V6RuPd [Pm-3], neutral Pd-on-Ru antisite, 32-atom cell, from the pure elements; HSE06 (remark: doubtful: it includes the strain energy of another functional's geometry); formation energy: 0.8 eV
Fe2Pd8Sb [C2/m], (100) surface, 6.7 Å film; HSE03; density of states within about 0.2 eV of the Fermi level: 0.366 states/eV per atom; largest spin moment on one atom: 3.647 μB
Ag4SiGeS6 [Cm]; GW (G0W0 from HSE06); computed band gap: 2.4 eV
Pd2Te, thin film exposing the (001) face, around 12 Å in thickness; r²SCAN; work function: 4.4 eV
GaAl2BN4 [I-4]; PBEsol+D3; hole mass (harmonic mean over directions): 0.633 m_e
(110)-oriented Ir3InAl2 surface [P4/mmm], 4.2 Å thick layer; r²SCAN+rVV10; work function: 5.0 eV
Sc12TiAl3 [P4/mmm], La_{Sc} center (site 1 of 5), sublattice concentration 1/24; SG4; density of states within about 0.4 eV of the Fermi level: 1.288 states/eV per atom
Ba2Sc2CuAgSe6 [Pm]; r²SCAN; formation energy: -1.7 eV per atom
YIr3 [C2/m], (100) surface, 4.3 Å film; HSE06; density of states within about 0.2 eV of the Fermi level: 0.710 states/eV per atom
Cr5B2Ge [I4/mcm]; HSEsol; density of states within about 0.4 eV of the Fermi level: 0.634 states/eV per atom
(10-10)-oriented Sr6RhSb2 surface [P-62m], 15.0 Å thick layer; HSE03; work function: 2.4 eV
NbSeTe [R3m], nanosheet, 3 monolayers; r²SCAN+D3(BJ); cleavage energy: 0.5 J/m²
Pt3Pd2, thin film exposing the (110) face, approximately 8 Å thick, {100} in cubic notation, with copper replacing the outermost palladium; HISS; computed band gap: 0.0 eV
Ge4SeTe3 [Pm], neutral V_{Te} center (site 2 of 2), 32-atom supercell, referenced to the pure elements; PBEsol; formation energy: 2.1 eV
potassium tantalate [C2/c]; HSE06; computed smallest direct gap: 5.042 eV; vs measured: KTaO3 (Pm-3m): smallest direct gap 4.15 eV (295 K, spectroscopic ellipsometry)
NaLiTa2S4 [P-3m1], neutral Li-on-Na antisite, 72-atom cell; r²SCAN; mean outward shift of the defect site's first shell of neighbours: -0.036 Å; largest shift of a host atom: 0.037 Å
Y6BSe3S2 [C2/m], (010) surface, 17.6 Å film; PBEsol; computed band gap: 0.0 eV
HfNb11 [Cmmm]; HSE12s; computed band gap: 0.0 eV
Ta4NbCN4 [P3m1], Mo substituting for Nb, 1 in 4; r²SCAN; lattice constant a: 2.954 Å; lattice constant c: 14.38 Å; mean distance from the doped site to its 6 nearest neighbours: 2.230 Å; change in volume per atom: -0.484 %
Ti2AgAl3 [P3m1], Mn substituting for Ti (site 2 of 2), 1 in 8; HSE12s; spin polarisation near the Fermi level: 3.28 %; net spin moment of the cell: 4.642 μB; largest spin moment on one atom: 4.365 μB
(11-20)-oriented Zr2PbC surface [P63/mmc], 6.7 Å thick layer; r²SCAN; density of states within about 0.2 eV of the Fermi level: 0.634 states/eV per atom
V3Al2C [P4132]; LDA; density of states within about 0.4 eV of the Fermi level: 0.554 states/eV per atom
La2NiO4 [Cmce], Sc substituting for La, 12.5% Sc; r²SCAN; net spin moment of the cell: 6 μB; largest spin moment on one atom: 1.624 μB
Np4O4IBr3 [I4mm]; rev-vdW-DF2; largest spin moment on one atom: 3.909 μB